Computed values

| compound | space group | system | theory | remark | result | measured |
|---|---|---|---|---|---|---|
| Ru4Ga2Al2Si3 | Pcca, No. 54 | - | r2SCAN | - | mean atomic volume 14 Å³ per atom | - |
| BaPbTi2O6 | R3m, No. 160 | - | r2SCANh | without LO-TO splitting | highest Γ-point phonon frequency 812 cm⁻¹ | - |
| AgGaAl2Sb2Te2 | P-4m2, No. 115 | - | r2SCAN+rVV10 | - | calculated Eg 0.8 eV | - |
| AlSiS3 | Cmc21 | - | optB88-vdW | - | calculated Eg 2.4 eV | - |
| Cr2PN3 | Cmc2_1, No. 36 | - | r2SCAN | - | mean atomic volume 10 Å³ per atom | - |
| SrBi2O6 | P-31m, No. 162 | - | HSE06 | - | calculated Eg 2.8 eV | band gap 1.93 eV (PbSb2O6 type) |
| Mg2ReC2 | Pnma | (011) surface | r2SCAN | - | surface energy σ 1.2 J m-2 | - |
| Fe2Ga2As2O9 | Pbam, No. 55 | - | r2SCAN+U | - | volumetric mass density 4.87 g/cm3; decomposition energy (negative if stable) 13 meV/atom | - |
| ScZrPd6 | P6_3/mmc, No. 194 | - | r2SCAN | - | K0 173 GPa | - |
| CuBSe2 | P-4m2, No. 115 | - | r2SCAN | - | formation energy per atom -0.1 eV atom⁻¹ | - |
| MgIn3SnP5 | Cm | - | r2SCAN+rVV10 | - | rigidity modulus 31 GPa; modulus of elasticity in tension 81 GPa | - |
| YCu3Te3 | R-3, No. 148 | - | r2SCAN | - | K0 52 GPa | - |
| ordered Ba0.5Sr0.5ZrSe0.5S2.5 | P2_1/m, No. 11 | - | r2SCANh | - | mean atomic volume 24 Å³ per atom | - |
| Rb4HgGa12Sb6P4 | I-43m, No. 217 | temperature: 900, bands: hse06, carriers: electrons, doping: 19 | phonons at Γ and the response to a field (r2SCAN) | - | static relative permittivity supplied to AMSET 17.3; polar phonon effective energy ħω_eff 19 meV | - |
| Cu6AgAu6 | I4/mmm | - | r2SCAN | - | spin polarization of the current (negative for minority spin) 0.00 %; min. plasma freq. over all directions 7.34 eV; ωp (maximum over directions) 7.93 eV; bulk resistivity times mean free path, ρ0λ 9.3 10⁻¹⁶ Ω m²; product of bulk resistivity and mean free path along the most favourable axis 8.5 10⁻¹⁶ Ω m²; highest ρλ among the transport axes 11.6 10⁻¹⁶ Ω m² | - |
| PdBe5 | F-43m, No. 216 | - | r2SCAN | - | mean atomic volume 9 Å³ per atom | - |
| MgSnSbAs | I2_12_12_1, No. 24 | - | r2SCAN | - | rigidity modulus 21 GPa; modulus of elasticity in tension 55 GPa | - |
| Sr4HgSi | P2_1/m, No. 11 | - | r2SCAN | - | mean atomic volume 36 Å³ per atom | - |
| Mg2IrAg | Fm-3m, No. 225 | - | r2SCAN | - | min. plasma freq. over all directions 6.39 eV; ωp (maximum over directions) 6.39 eV; a-axis plasma frequency 6.39 eV; b-axis plasma energy ħω_p 6.39 eV; plasma energy along the c direction 6.39 eV; rms electron velocity at the Fermi level 8.65 10⁵ m/s | - |
| sodium dimolybdate | C2/m, No. 12 | (111) slab | r2SCAN | - | surface energy σ 0.3 J m-2 | - |
| Sc2PS | R-3m, No. 166 | (10-14) slab | PBEsol | - | E_vac − EF 3.4 eV | - |
| Bi4Sb2O9 | Aem2, No. 39 | - | r2SCAN+rVV10 | - | magnetic moment 0.0 μB per atom | - |
| KTaSb2O6 | Pa-3, No. 205 | gap: own, wavelength: 193, period: 100, width: 30, height: 150 | r2SCAN, with independent particles | - | film refractive index at 193 nm 1.72; imaginary refractive index k of the film at 193 nm 1.16 | - |
| InGa7N8 | Cm | - | r2SCANh | - | calculated Eg 2.6 eV | - |
| InGa3Bi3As | R3m, No. 160 | - | r2SCAN | - | volumetric mass density 6.85 g/cm3; decomposition energy (negative if stable) 63 meV/atom; crystal binding energy relative to isolated atoms 2.66 eV atom⁻¹; electronic DOS g(EF) 0.04 per eV per atom | - |
| BaLaY3Si3O13 | P-1, No. 2 | (001) slab | r2SCAN | - | IP 5.1 eV | - |
| CoRh5V6O24 | P1, No. 1 | - | r2SCAN+U | - | magnetic moment 0.1 μB per atom | - |
| AlTaO4 | I41md | temperature: 300 | r2SCAN | - | highest principal lattice thermal conductivity (LTC) at 300 K from an r2SCAN phonon BTE calculation 11.04 W/m·K; Tr(κL)/3 of the isotopically pure material at 300 K (BTE, r2SCAN functional) 10.86 W/m·K; four-phonon scattering rate of heat-carrying phonons normalized to their total rate at 300 K (Boltzmann equation, r2SCAN functional) 4.5 %; r2SCAN BTE mean free path Λ50 at 50% thermal conductivity accumulation at 300 K 34.1 nm; lattice thermal conductivity along the a axis at 300 K from the Boltzmann transport equation with r2SCAN 11.04 W/m·K; lattice thermal conductivity along the b axis at 300 K (BTE, r2SCAN) 11.04 W/m·K | AlTaO4 (C2/m): thermal conductivity 3.9 W/(m K) (polycrystal, 94.5% dense, 298 K, laser flash with DSC heat capacity) |
| TiMo2C2 | R-3m, No. 166 | - | r2SCAN | - | rigidity modulus 127 GPa; modulus of elasticity in tension 330 GPa | - |
| CsAlSb4 | Pnma, No. 62 | - | r2SCAN+rVV10 | - | volumetric mass density 5.01 g/cm3; decomposition energy (negative if stable) -32 meV/atom; crystal binding energy relative to isolated atoms 2.95 eV atom⁻¹ | - |
| ordered Mg0.25Cd0.25Zn0.5Te | R3m, No. 160 | - | r2SCAN+rVV10 | - | magnetic moment 0.0 μB per atom | - |
| BaCu6O4 | P2_1/c, No. 14 | temperature: 300 | Boltzmann equation in PET-MAD, on a structure that the potential relaxed and DFT didn't | - | mean lattice thermal conductivity κL at 300 K (BTE, machine learning potential) 0.84 W/m·K; κL along the highest-κL direction (BTE, MLIP, 300 K) 0.98 W/m·K; min. principal κL (300 K, BTE, MLIP) 0.76 W/m·K; directionally averaged lattice thermal conductivity κL of the isotopically pure crystal at 300 K from the phonon BTE with an ML potential 0.84 W/m·K; phonon ⟨Γ/ω⟩ at 300 K (MLIP, BTE) 3.58 %; MLIP-BTE fraction of phonon thermal conductivity arising from intermode tunneling at 300 K 38.95 % | - |